DFT results

zinc-blende gallium arsenide, (110) face, film 10.2 angstroms in thickness by PBE → computed band gap 0.86 eV; vs expt.: bulk GaAs (zincblende, F-43m): band gap 1.43 eV
KO4Br (I41/a), (001) face, film 6.5 angstroms in thickness by PBEsol → computed band gap 3.30 eV
tantalum pentoxide (Ta2O5) (Cmmm), (110) face, film 11.1 angstroms in thickness by HSE06@PBE → computed band gap 4.17 eV; vs expt.: bulk Ta2O5 (Amm2): band gap 4.0 eV (powder, diffuse reflectance)
cubic lanthanum aluminate (Pm-3m) by HSE06@PBE → computed band gap 5.11 eV; vs expt.: LaAlO3 (amorphous): band gap 5.6 eV
GeSiO4 (Pmn21), (100) face, film 7.0 angstroms in thickness by PBEsol → computed band gap 1.13 eV
InGa2P3 (Cm) by r2SCAN → computed band gap 1.53 eV
CaBe2Ge2 (P4/nmm), (100) face, film 10.1 angstroms in thickness by LDA → computed band gap 0.00 eV
Hf2S3Se (Cm) by HSE06 → computed band gap 1.41 eV